With r2SCAN, we obtain for the (100) surface of TaCo3 [I4/mmm] (9.0 Å film) (remark: doubtful) a surface energy γ of 2.38 J/m².
With HSE06, we obtain for Bi2 S3 Sb6 Te9 [Pm, monoclinic] a theoretical electronic band gap of 0.78 eV.
With LDA, we obtain for a substitutional Pb impurity at the Ga site (site 2 of 4) in Ga3 P1 Sb2 [Pmm2, orthorhombic] (substitution level 1/12) a theoretical E_LUMO − E_HOMO of 0.000 eV.
Calculations on IrSn2 [Fm-3m] with mBEEF yield an electronic DOS in a window of about ±0.4 eV centered on the Fermi energy of 0.426 states/eV per atom.
Calculations on a (010)-oriented surface of Ir1 Ni5 [Amm2, orthorhombic] (5.1-Å-thick slab) with HSE06 (remark: doubtful: the k-mesh, or the interpolation on it, may be too coarse) yield a work function φ of 4.21 eV.
Calculations on a (110)-oriented surface of Ge1 Mn2 Ta1 [Fm-3m, cubic] (10.4-Å-thick slab) with rMS-RPBEl (remark: doubtful: it includes the strain energy of another functional's geometry) yield a surface energy γ of 1.55 J/m².
Calculations on Ba substituting for Rb in Rb2Ag2ZrSe2Te2 [C2] (1 in 8) with r2SCAN+D3(BJ) (remark: doubtful: the moment doesn't fit the electron count, so bands are partly filled on this k-mesh) yield a total spin magnetic moment of the cell of 0.750 μ_B and a largest local spin magnetic moment μ_spin of 0.210 μ_B.
Calculations on a two-dimensional structure of scandium sesquiselenide [R-3m, rhombohedral] (thickness of 3 layers) with r2SCAN+D3(BJ) yield an electron affinity of 4.95 eV.
With PBEsol, we obtain for the (11-20) surface of CsSnSbBr6 [P312] (7.4 Å film) an average nearest-neighbor distance ⟨dNN⟩ of 2.766 angstrom, a slab thickness d between the centres of the outermost atoms of 6.259 angstrom and a minimum atomic pair distance r_min of 2.554 angstrom.
With vdW-DF2, we obtain for a sheet of HfVS2Se2 [Pm] (1 layer) (remark: doubtful: it includes the strain energy of another functional's geometry) a heat of formation of -1.05 eV atom⁻¹.
With LDA, we obtain for a substitutional Hg impurity at the In site (site 3 of 4) in In4 O12 Sn3 [P1, triclinic] (substitution level 1/8) (remark: doubtful: it includes the strain energy of another functional's geometry) a ΔE_sub of 4.35 eV.
Calculations on dititanium nitride [P-31m, trigonal] with PBEsol yield a heat of formation of -1.41 eV atom⁻¹. Measurements on Ti2N (P42/mnm) find a formation enthalpy of -397.4 kJ/mol (handbook value quoted as experimental).
With r2SCAN+SOC, we obtain for the neutral Ta vacancy (14-fold site) in Ta3 W4 [I4/mmm, tetragonal] (supercell size: 35 atoms) an electronic DOS in a window of about ±0.4 eV centered on the Fermi energy of 0.641 states/eV per atom.
Calculations on the (110) surface of MnP-type PdSi [Pnma] (4.4 Å film) with PBEsol (remark: doubtful) yield an electronic DOS in a window of about ±0.2 eV centered on the Fermi energy of 0.380 states/eV per atom.
Calculations on B1 zinc monoselenide with optB88-vdW yield an electronic DOS in a window of about ±0.4 eV centered on the Fermi energy of 0.401 states/eV per atom.
With vdW-DF3-opt2, we obtain for the (110) surface of SnGe2 [Imma] (4.0 Å film, hydrogen-capped) a VBM depth below vacuum of 5.76 eV.
Calculations on a substitutional Sn impurity at the Sb site in Ag1 Fr5 Sb2 [R-3m, rhombohedral] (substitution level 1/8) with rSCAN yield a total spin magnetic moment of the cell of 1 μ_B and a largest local spin magnetic moment μ_spin of 0.340 μ_B.
Calculations on a (100)-oriented surface of Na1 Rb1 Se1 [P4/nmm, tetragonal] (12.0-Å-thick slab) with PET-OMAD-S (machine-learned potential) yield a surface energy γ of 0.36 J/m².
With PBE0-1/3, we obtain for Ca1 In1 O4 Sc1 [Cmc21, orthorhombic] a CaSc2O4–CaIn2O4 mixing energy (Cmcm endmembers as reference) of 13.11 meV atom⁻¹.
With HSE06, we obtain for a (11-20)-oriented surface of C3 Cr2 N1 Ti2 [R-3m, rhombohedral] (7.3-Å-thick slab) (remark: doubtful: it includes the strain energy of another functional's geometry) a surface energy γ of 2.80 J/m².
With PET-OMat-S (machine-learned potential), we obtain for the (110) surface of Co4Pt [I4/m] (4.0 Å film) a surface energy γ of 2.54 J/m².
Calculations on Ca1 Ge1 O9 Sn3 [C2, monoclinic] with PBEsol (remark: doubtful) yield a directionally averaged hole effective mass (harmonic mean) of 4.325 m₀.
With LDA, we obtain for the neutral Al vacancy (12-fold site) in Al2 Co1 Ti2 [I4mm, tetragonal] (pure-element reservoirs, 25-atom supercell) (remark: doubtful: it includes the strain energy of another functional's geometry) a formation energy E_f of 3.14 eV.
With HSE06, we obtain for the (110) surface of Hf5Ru4Ni [P4/mmm] (6.8 Å film) (remark: doubtful) an electronic DOS in a window of about ±0.2 eV centered on the Fermi energy of 0.436 states/eV per atom.
With N12, we obtain for Mg substituting for In (site 1 of 2) in CaIn6Sn [P4/mmm] (1 in 24) a ΔE_sub of 0.11 eV.
With mBEEF, we obtain for a (101)-oriented surface of Ag1 Pd1 Zr4 [P4/mmm, tetragonal] (12.6-Å-thick slab) an electronic DOS in a window of about ±0.2 eV centered on the Fermi energy of 0.810 states/eV per atom.
With HSE06, we obtain for Al1 Rb1 Se2 [Ama2, orthorhombic] a theoretical electronic band gap of 3.53 eV.
Calculations on a substitutional Ag impurity at the Mg site in Au1 Ca4 Mg1 [F-43m, cubic] (substitution level 1/4) with HSE06 yield an electronic DOS in a window of about ±0.4 eV centered on the Fermi energy of 0.697 states/eV per atom.
With HSE06, we obtain for the (001) surface of Li2SnF6 [P42/mnm] (9.2 Å film) an electron affinity of 2.56 eV.
Calculations on Ba2Se3 [Cmc21] with HSE12 yield a theoretical maximum gap around the Fermi energy of 2.578 eV and a theoretical E_LUMO − E_HOMO of 2.578 eV.
With v2-sregTM, we obtain for the (110) surface of BeSnSb2 [I-42d] (14.9 Å film) an electron affinity of 4.59 eV.
With HSE06, we obtain for a (110)-oriented surface of Ir5 Sc1 Ti4 [P4/mmm, tetragonal] (6.2-Å-thick slab) an electronic DOS in a window of about ±0.2 eV centered on the Fermi energy of 0.506 states/eV per atom.